Simulation summary

Cd6SeSTe4 (P3, no. 143)
functional: r²SCAN
unit cell dimension a: 7.799 Å
c-axis length: 7.375 Å
crystal density: 5.538 g/cm3
nearest-neighbor distance averaged over all atoms: 2.688 Å
min. S–1NN distance: 2.555 Å
distance from sulfur to the furthest atom in its first coordination sphere: 2.595 Å

InBSi (P63/mmc)
functional: PBEsol
ΔHf: 0.32 eV atom⁻¹

FeVC (P3m1, no. 156), P = 4 GPa
functional: PBE
magnetic moment per atom: 0.35 μ_B/atom

SnSi5Ge6 (Cm, no. 8), +1% strain applied along the [010] axis
functional: PBEsol
unit cell dimension a: 13.21 Å
lattice parameter b: 4.030 Å
c-axis length: 11.25 Å
crystal density: 4.254 g/cm3
nearest-neighbor distance averaged over all atoms: 2.416 Å
min. Si–1NN distance: 2.377 Å

InLiCs2Cl6 (P4/mmm, no. 123), +2.4% strain applied along the [110] axis
functional: PBEsol
cell volume per atom: 28.3 Å^3/atom
measured: unstrained InLiCs2Cl6 (R-3m): volume = 28.02 Å³/atom (diffraction)

In2GeHfO7 (Cm, no. 8)
functional: SevenNet-0 (machine-learned potential)
frequency of the lowest Γ-point optical mode (negative values denote imaginary frequencies): 75.10 cm-1

ordered Sn0.5Ge0.5 (P63/mmc, no. 194)
functional: GFN1-xTB (tight binding)
bulk elastic modulus: 98 GPa

GeP, 2D form
functional: PET-OMAD-S (machine-learned potential)
frequency of the lowest Γ-point optical mode (negative values denote imaginary frequencies): 59.12 cm-1

ordered Sn1.5Ge0.5C (Imm2, no. 44)
functional: MACE-MPA-0 (machine-learned potential)
frequency of the lowest Γ-point optical mode (negative values denote imaginary frequencies): 79.53 cm-1

NiPdSi2 (Pmn21)
functional: PET-OMat-S (machine-learned potential)
frequency of the lowest Γ-point optical mode (negative values denote imaginary frequencies): 101.0 cm-1

monoclinic LiVO3 (C2/c)
functional: PBEsol
cell volume per atom: 11.5 Å^3/atom

TiGeO4 (P-4m2, no. 115)
functional: revPBE
cell volume per atom: 10.7 Å^3/atom

ordered Cd0.2Zn0.8S0.8Te0.1Se0.1 (Pm, no. 6)
functional: HSE06@PBE
calculated band gap: 1.56 eV

SrGeO3 (R32, no. 155)
functional: PBE
frequency of the lowest Γ-point optical mode (negative values denote imaginary frequencies): -48.85 cm-1

ZnTe (P6222, no. 180)
functional: PBE
cell volume per atom: 26.6 Å^3/atom
measured: ZnTe (F-43m): volume = 28.22 Å³/atom (diffraction)

NbMoSe3S (P3m1), -3% biaxial strain in the (0001) plane
functional: PBE+D3(BJ)
N(EF): 0.509 states/eV per atom
strain energy Es: 25.14 meV/atom
average of the two in-plane principal stresses (tension taken as positive): -7.029 GPa